Computed values

Compound	Space group	experiment	Theory	Remark	net spin moment [μB/atom]
Pb4AuCs3	Pmmn	-	HSEsol	-	0.00
LaThSi3	Cmcm	-	DFT (r2SCAN)	-	0.00
AlZnON	Pmc21	-	DFT (r2SCAN)	-	0.00
TlSe-type InGaTe2	I4/mcm	-	r2SCAN+rVV10	-	0.00
hexagonal antiperovskite Ba3SbN	-	-	r2SCAN+rVV10	-	0.00
Mg2Si	Fm-3m	-	DFT (r2SCAN)	-	0.00
SiPN3	Pmn21	-	r2SCAN+rVV10	-	0.00
CaC5H2O4N2·H2O	P21/c	-	DFT (r2SCAN)	-	0.00
Pt2Co3	Fdd2	-	DFT (r2SCAN)	-	1.38
Al6CoFe5	P2/m	-	DFT (r2SCAN)	the magnetic order is undecided	0.00
Ni3Mo2Ge	P63/mmc	-	DFT (r2SCAN)	the magnetic order is undecided	0.00
VTi2O4	C2221	-	r2SCAN+U	-	0.00
NbZr3C4	R-3m	-	DFT (r2SCAN)	-	0.00
K6Li2MnW6O24·12H2O	R-3m	-	r2SCAN+U+rVV10	the magnetic order is undecided	0.04
K3SbO4	P2/c	-	DFT (r2SCAN)	-	0.00
PrPd2Ga3	P6/mmm	-	DFT (PBEsol)	4f moments left out	0.00
anti-ThCr2Si2-type BiGd2O2	-	-	DFT (r2SCAN)	-	0.00
LiOH	P4/nmm	-	r2SCAN+rVV10	-	0.00
Na3LaO3	Pm-3m	-	DFT (r2SCAN)	-	0.00
Tl2MoF6	P-3m1	-	r2SCAN+U	the magnetic order is undecided	0.22
Ca2BiO6As	Cmc21	-	r2SCANh	-	0.00
Co3Ti2Sc	P4/mmm	-	DFT (PBEsol)	the magnetic order is undecided	0.24
Heusler FeCo2Si	-	saturation moment per atom 1.482 μB (powder, 4.2 K, SQUID magnetometry)	DFT (r2SCAN)	-	1.50
Co4Fe	I4/m	Fe0.2Co0.8 (alloy): saturation moment per atom 1.95 μB	DFT (r2SCAN)	-	2.10